According to DFT (PBEsol), VMoCo2Si2 [Pmn21] (+1.5% biaxial strain in the (001) plane) has a density of states within about 0.4 eV of the Fermi level of 0.760 states/eV per atom and a mean in-plane stress, positive in tension of 6.161 GPa.
According to Stillinger-Weber (force field), CdZn3S3Te [P3m1] has a shear modulus (Hill average) of 38.30 GPa, a Young's modulus (Hill average) of 101.0 GPa, an elastic constant C11 of 165.5 GPa, an elastic constant C12 of 76.26 GPa, an elastic constant C13 of 57.59 GPa and an elastic constant C33 of 131.8 GPa.
At the PBE+D3(BJ) level, TlLuPI [#160] shows a formation energy of -1.05 eV per atom.
According to DFT-LDA, ZnLaYO4 [I4mm] has a hole mass (harmonic mean over directions) of 0.686 m_e.
According to r²SCAN+rVV10, PbS (lead sulfide) [#63] (on the lattice of SnS) has an electron effective mass of 0.20 electron masses. In experiments on unstrained PbS (halite, Fm-3m), the electron mass is 0.16 m_e.
According to PBE+U, K4NaCrO4 [Pmmn] has a lattice constant a of 7.899 Å, a lattice constant b of 8.271 Å and a lattice constant c of 6.066 Å.
At the DFT (PBE) level, Bi$_8$AuPd [#21] (-0.75% uniaxial strain along [010]) shows a calculated band gap of 0.00 eV.
At the PW91 level, WTaFe2 [Fm-3m] shows a magnetic moment of 0.66 μB per atom.
According to DFT-LDA, ordered PbGe$_{0.5}$Si$_{2.5}$ [#35] (+1.6% uniaxial strain along [001]) (remark: doubtful) has a density of states within about 0.2 eV of the Fermi level of 0.098 states/eV per atom.
At the DFT (PBEsol) level, an isolated sheet of SnZrS$_4$ (on the lattice of ZrSnSe4) shows an electron affinity of 6.34 eV.
At the HSE06@PBE level, Cd$_6$S$_2$SeTe$_3$ [#8] (-2% biaxial strain in the (001) plane) shows a calculated smallest direct gap of 1.300 eV.
According to SCAN, NbC (niobium carbide) [#187] has a density of states within about 0.2 eV of the Fermi level of 0.765 states/eV per atom and a mean Fermi velocity of 3.857 10⁵ m/s.
According to DFT (PBEsol), rutile titanium dioxide (at 6 GPa) has a hole mass (harmonic mean over directions) of 2.506 m_e. Experimentally, TiO2 (anatase, I41/amd) at ambient pressure has a hole mass of 0.8 m_e.
At the DFT (PBE) level, HfZrPbSrO$_6$ [#82] shows a volume of 14.2 Å³ per atom.
At the DFT (PBEsol) level, GeSc$_2$Se$_2$Te$_2$ [#119] (+3% uniaxial strain along [100]) shows a volume of 26.2 Å³ per atom.
At the DFT (r2SCAN) level, Pd2As [Cmc21] (+1.5% biaxial strain in the (001) plane) shows a lattice constant a of 3.457 Å, a lattice constant b of 17.14 Å, a lattice constant c of 6.471 Å, a density of 9.974 g/cm³, a mean distance to the nearest neighbour of 2.486 Å and a shortest distance from As to its first shell of neighbours of 2.459 Å. When Pd2As (Cmc21) is measured, a = 3.245, b = 16.844, c = 6.576 Å (diffraction, on the paper's own axes). When unstrained Pd2As (palladoarsenide, P2/m) is measured, the density is 10.42 g/cm³ (calculated from X-ray cell).